Simulation summary

Ti2Ta2W2C3 (C2/m) by MACE-MPA-0 (machine-learned potential) -> volume 13.0 Å³ per atom
LaSc2Si4 (Immm), under biaxial strain of -1% in the (001) plane by SG4 -> volume 18.7 Å³ per atom
TaMo3Pt2Co2 (Fmm2) by r²SCAN -> volume 14.3 Å³ per atom
YSc4GaN6 (P3m1) by MACE-MPA-0 (machine-learned potential) -> volume 11.7 Å³ per atom
HfVO4 (I41md), +1% uniaxial strain along [100] by GGA-PBEsol -> volume 11.1 Å³ per atom
Ba2Pt2Au2BiAsSn2 (Pm) by SOGGA11 -> volume 25.0 Å³ per atom
Ba2Fe2OSe2Cl2 (I4/mmm) by r²SCAN -> volume 22.3 Å³ per atom
FeCo9Ni2 (P3m1) by EAM (force field) -> volume 11.1 Å³ per atom
Ru3MoN2 (P3m1) by GGA-PBEsol -> volume 11.0 Å³ per atom
simple cubic phosphorus, at 10 GPa by rVV10 -> volume 14.0 Å³ per atom; vs measured: P (Cmce) at ambient pressure: volume 19.03 Å³/atom (293 K, diffraction)
Cs2NaSbO4 (I-4), at 1.5 GPa by r²SCAN -> volume 20.8 Å³ per atom
Li2ZnTi3O8 (P213), under biaxial strain of -1.6% in the (001) plane by PET-MAD-S 1.6 (machine-learned potential) -> volume 10.2 Å³ per atom